First-principles data

formula, space group, method, result, measured
WV4, I4/m, r2SCAN, lattice constant a 6.752 angstrom; lattice parameter c 3.033 angstrom; density ρ 9.309 g/cm^3; average nearest-neighbor distance 2.602 angstrom; average distance from W to its 8 nearest neighbors 2.626 angstrom, -
tetragonal barium tungstate, -, r2SCAN, lattice constant a 5.653 angstrom; lattice parameter c 12.66 angstrom; density ρ 6.322 g/cm^3; average nearest-neighbor distance 1.952 angstrom; average distance from W to its 4 nearest neighbors 1.794 angstrom, "a = 5.63, c = 12.73 Å (H0_4 type), density = 6.4 g/cm³ (tetragonal)"
YGaGe2, "P4/mmm, tetragonal", r2SCAN, lattice constant a 4.316 angstrom; lattice parameter c 4.216 angstrom; density ρ 6.427 g/cm^3; average nearest-neighbor distance 3.017 angstrom; average distance from Ge to its 12 nearest neighbors 3.028 angstrom, -
EuCuSeF, P4/nmm, PBEsol, lattice constant a 3.957 angstrom; lattice parameter c 8.636 angstrom; density ρ 7.701 g/cm^3; average nearest-neighbor distance 2.477 angstrom; average distance from Eu to its 4 nearest neighbors 2.464 angstrom, "a = 4.057, c = 8.815 Å (diffraction)"
LaPdGa2Si, Imm2, r2SCAN, lattice constant a 4.223 angstrom; unit-cell edge length b 4.239 angstrom; lattice parameter c 10.60 angstrom; density ρ 7.225 g/cm^3; average nearest-neighbor distance 2.645 angstrom; average distance from Si to its 5 nearest neighbors 2.508 angstrom, -
USb2O6, "C2/m, monoclinic", r2SCAN+D3(BJ), lattice constant a 13.57 angstrom; unit-cell edge length b 3.978 angstrom; lattice parameter c 5.090 angstrom; density ρ 7.194 g/cm^3; average nearest-neighbor distance 1.935 angstrom; lattice angle β of the conventional cell 104.0 degrees, "a = 13.49, b = 4.003, c = 5.142 Å (crystal structure determination, on the paper's own axes)"
ZrV2C, Cmcm, r2SCAN, lattice constant a 3.175 angstrom; unit-cell edge length b 9.247 angstrom; lattice parameter c 7.006 angstrom; density ρ 6.623 g/cm^3; average nearest-neighbor distance 2.281 angstrom; average distance from Zr to its 15 nearest neighbors 2.867 angstrom, -
MnRu2Sb, P4/mmm, PBEsol, lattice constant a 4.297 angstrom; lattice parameter c 3.187 angstrom; density ρ 10.69 g/cm^3; average nearest-neighbor distance 2.675 angstrom; average distance from Mn to its 8 nearest neighbors 2.675 angstrom, -
A15 Mo3Ge, Pm-3n, r2SCAN, lattice constant a 4.941 angstrom; density ρ 9.928 g/cm^3; average nearest-neighbor distance 2.543 angstrom; average distance from Mo to its 14 nearest neighbors 2.871 angstrom, "a = 4.933 Å (A15), density = 9.97 g/cm³ (β-W type, X-ray density)"
Ta2WAl, P4/mmm, r2SCAN, lattice constant a 3.338 angstrom; lattice parameter c 6.036 angstrom; density ρ 14.14 g/cm^3; average nearest-neighbor distance 2.797 angstrom; average distance from Ta to its 14 nearest neighbors 2.986 angstrom, -
Pt5Ru, Cmmm, r2SCAN, lattice constant a 3.900 angstrom; unit-cell edge length b 11.82 angstrom; lattice parameter c 3.912 angstrom; density ρ 19.82 g/cm^3; average nearest-neighbor distance 2.745 angstrom; average distance from Pt to its 12 nearest neighbors 2.774 angstrom, -
ζ-Fe2N-type ditungsten carbide, -, r2SCAN, lattice constant a 4.714 angstrom; unit-cell edge length b 6.098 angstrom; lattice parameter c 5.217 angstrom; density ρ 16.82 g/cm^3; average nearest-neighbor distance 2.105 angstrom; average distance from C to its 6 nearest neighbors 2.115 angstrom, "a = 4.719, b = 6.017, c = 5.181 Å (single crystal, single-crystal X-ray diffraction, on the paper's own axes); W2C (hexagonal (L'3), P63/mmc): density = 17.34 g/cm³ (X-ray density)"